DFT results

trigonal silver aluminum sulfide [P3m1], sodium on the silver site, 1 out of 9 by HISS -> calculated largest E<sub>g</sub> near the Fermi energy 3.476 eV, calculated E<sub>LUMO</sub> − E<sub>HOMO</sub> 3.476 eV; vs experiment: AgAlS2 (I-42d): band gap 3.19 eV (the energy of the direct band-edge exciton, at 300 K, by thermoreflectance spectroscopy, on a single crystal)
monoclinic ordered Hg<sub>0.375</sub>Zn<sub>0.625</sub>S [Pm], neutral missing sulfur atom (site 2 of 8), simulation box of 32 atoms by r2SCAN+D3(BJ) -> calculated largest E<sub>g</sub> near the Fermi energy 1.349 eV, calculated E<sub>LUMO</sub> − E<sub>HOMO</sub> 1.349 eV
trigonal strontium phosphide [P-3m1] by WC -> calculated largest E<sub>g</sub> near the Fermi energy 0.562 eV, calculated E<sub>LUMO</sub> − E<sub>HOMO</sub> 0.562 eV
monoclinic BeGePAs [Cc], neutral germanium-on-arsenic antisite defect, simulation box of 40 atoms by DFT-HSE06 -> calculated largest E<sub>g</sub> near the Fermi energy 1.006 eV, calculated E<sub>LUMO</sub> − E<sub>HOMO</sub> 0.000 eV